RaTiS3 [Cmc21], start: r²SCAN / G0W0@r2SCAN / G0W0-corrected r2SCAN minimum direct band gap 1.09 eV / offset of the smallest direct gap above the band gap in G0W0 starting from r2SCAN 0.00 eV
Sr6Lu17AgO32 [Pm] / PBE0 / magnetic moment 0.00 μB per atom
rhombohedral HfAsPS2 [R3m, No. 160] / r2SCAN+rVV10 / formation energy -1.03 eV atom⁻¹
cubic Ho2OsGa6 [Fm-3m, No. 225] / a learned potential, on a structure that the potential relaxed and DFT didn't / MLIP-relaxed volume (no DFT relaxation) 18.29 Å³ per atom / MLIP formation energy (MLIP-relaxed structure, no DFT relaxation) -0.545 eV atom⁻¹ / ML-potential decomposition energy (negative if stable, structure relaxed by the potential and not by DFT) 45 meV atom⁻¹
rhombohedral Y4AsP2 [R-3m, No. 166] / the learned potential PET-MAD, at its own relaxed structure and not DFT's / MLIP-relaxed volume 26.13 Å³ per atom / formation energy calculated with a machine-learned force field (MLFF) -1.559 eV atom⁻¹ / machine-learning force field (MLFF) energy above rival phases 45 meV atom⁻¹
orthorhombic Cs2HgSnPo4 [C222, No. 21] / r2SCAN+rVV10 / formation energy -0.53 eV atom⁻¹
orthorhombic CdSnSeCl2 [Cmcm, No. 63] / r2SCAN+rVV10 / formation energy -1.03 eV atom⁻¹
hexagonal Sr5Fe6O18 [P-6m2, No. 187] / r2SCAN / highest magnetic moment on any atom 3.54 μB / J_s 0.00 T / energy gain of the FM state over the most stable alternative spin configuration -13 meV per magnetic atom
tetragonal Ti5NbWAl [P4mm, No. 99] / a learned potential, which relaxed it where DFT didn't / volume of the structure optimised with an ML potential alone 16.82 Å³ per atom / formation energy from geometry optimization with a machine learning interatomic potential alone -0.050 eV atom⁻¹ / energy above hull after MLIP-only relaxation 97 meV atom⁻¹
tetragonal NdCo2Ge2 [I4/mmm, No. 139] / PBE / formation energy -0.58 eV atom⁻¹
BiBO3 [R-3c] / optB86b-vdW / volume 13.1 Å³ per atom; vs measured: BiBO3 (P21/c): volume = 13.07 Å³/atom (diffraction)
cubic Rb2TlScF6 [F-43m, No. 216] / r2SCAN0 / calculated smallest direct gap 8.11 eV / theoretical density 4.53 g/cm3 / energy relative to the most stable decomposition products 53 meV atom⁻¹
beta-Cr2P2O7 / r2SCAN / volume 11.7 Å³ per atom; vs measured: Cr2P2O7 (C2/c): volume = 11.83 Å³/atom (140 K, diffraction)
orthorhombic YCoNi4 [Pmc21, No. 26] / r2SCAN / calculated electronic band gap 0.00 eV
orthorhombic GdB2C [Cmmm, No. 65] / r2SCAN / theoretical density 7.12 g/cm3 / energy relative to the most stable decomposition products 53 meV atom⁻¹ / E_coh per atom 6.51 eV atom⁻¹ / electronic density of states at the Fermi level N(E_F) 0.26 per eV per atom
tetragonal Sr2MnRuO6 [P4/mcc, No. 124] / r2SCAN / formation energy -2.32 eV atom⁻¹
rhombohedral ordered Ge0.5Si0.5P [R3m, No. 160] / r2SCAN / theoretical density 3.07 g/cm3 / energy relative to the most stable decomposition products 36 meV atom⁻¹
orthorhombic CuVF7 [Cmcm, No. 63] / r2SCAN+U / formation energy -2.43 eV atom⁻¹
LiTaWO6 [Immm] / r2SCAN / theoretical density 6.63 g/cm3 / energy relative to the most stable decomposition products 89 meV atom⁻¹ / E_coh per atom 6.42 eV atom⁻¹
CsWF7 [R3] / r2SCAN / magnetic moment 0.00 μB per atom
tetragonal CoF3 [I4/mcm, No. 140] / HSE06 / volume 13.8 Å³ per atom; vs measured: CoF3 (R-3c): volume = 12.09 Å³/atom (diffraction)
tetragonal Ta2WC2 [I4/mmm, No. 139] / r2SCAN / theoretical density 15.33 g/cm3 / energy relative to the most stable decomposition products 130 meV atom⁻¹ / E_coh per atom 8.24 eV atom⁻¹ / electronic density of states at the Fermi level N(E_F) 0.29 per eV per atom
monoclinic Ti5MoSnB2 [Pm, No. 6] / PBE / theoretical density 5.95 g/cm3 / energy relative to the most stable decomposition products 137 meV atom⁻¹ / E_coh per atom 5.76 eV atom⁻¹ / electronic density of states at the Fermi level N(E_F) 0.64 per eV per atom
trigonal Hf2SiS6 [P-31m, No. 162] / r2SCAN+D4 / volume 21.8 Å³ per atom
scheelite-type RbReO4 / r2SCAN / theoretical density 4.95 g/cm3 / E_coh per atom 5.33 eV atom⁻¹; vs measured: density = 4.99 g/cm³ (H0_4)
hexagonal NbCrSi [P-62m, No. 189] / r2SCAN / highest magnetic moment on any atom 2.36 μB / J_s 0.58 T / abs((N_↑ − N_↓)/(N_↑ + N_↓)) at E_F 29 % / energy gain of the FM state over the most stable alternative spin configuration 58 meV per magnetic atom
triclinic Ca2YRuO6 [P1, No. 1] / r2SCAN / formation energy -2.73 eV atom⁻¹
hexagonal Y2PdSi3 [P6/mmm, No. 191] / r2SCAN / volume 19.5 Å³ per atom
Pr5Ru2O12 [C2/m] / r2SCAN (remark: 4f moments left out) / highest magnetic moment on any atom 1.34 μB / J_s 0.00 T / energy gain of the FM state over the most stable alternative spin configuration -23 meV per magnetic atom
cubic In6Ge2OsO8 [Fm-3m, No. 225] / PBE / formation energy -1.13 eV atom⁻¹
orthorhombic BaLu2O4 [Cmcm, No. 63] / r2SCAN / ion-clamped dielectric constant (r²SCAN) 4.10
orthorhombic LiGdTi2O6 [Pmn21, No. 31] / r2SCAN+U (remark: the magnetic order is undecided) / magnetic moment 0.70 μB per atom